formula; space group; case; method; cell volume per atom [A^3/atom]; lab value
Ge2SeS; P21/m; -; rev-vdW-DF2; 21.9; -
Cr₂VP₃; Pnma, no. 62; without spin polarization; r²SCAN; 12.4; -
Al₂₇Fe₇N₃₄; C222, no. 21; -; r²SCAN; 10.6; -
MoCu₂O₃; P2₁, no. 4; -; r²SCAN; 12.8; -
Zn₂SnO₆C; P1̄, no. 2; -; r²SCAN+rVV10; 10.7; -
HgAg₅Ti; P4/mmm, no. 123; -; r²SCAN; 19.7; -
KNaMo2O6; P4/mmm; -; r²SCANh; 11.7; -
Mg₃Y₂P₄; P2₁/c, no. 14; -; r²SCAN+rVV10; 21.0; -
BaNiC; P-3m1; -; r²SCAN; 20.6; -
Li₂Si₂O₅·10H₂O; Cc, no. 9; -; r²SCAN+rVV10; 9.3; -
GaSiSb; I4₁md, no. 109; -; r²SCAN+rVV10; 25.5; -
VBO4; I-4; -; HSE; 14.6; -
Ba2FeN2; C2/m; -; r²SCAN; 21.2; -
RuV2O6; P21; -; r²SCAN+U; 10.1; -
TcLaNa₁₃KSi₄O₂₀; P1, no. 1; -; r²SCAN; 13.6; -
Pb2ZrTiO6; P4mm; -; r²SCAN; 13.8; -
Cs₄CNBr₃; R3m, no. 160; -; r²SCAN; 35.8; -
cuprous ferrite; Pna2₁, no. 33; -; HSE; 12.0; CuFeO2 (R-3m): volume = 11.41 Å³/atom (diffraction)
AlInO₃; C2/m, no. 12; -; r²SCAN; 11.8; -
NiW₂Sr; P2₁/m, no. 11; -; r²SCAN; 22.7; -
Cd2GeTe4; I-4; -; HSE06+D3; 31.2; -
GaSc₂O₄; C2/m, no. 12; -; r²SCAN; 12.6; -
VScAsSe₂; P2₁/m, no. 11; -; r²SCAN+rVV10; 21.8; -
MgCs₆Ge₆Si₂; Pa3̄, no. 205; -; HSE; 42.7; -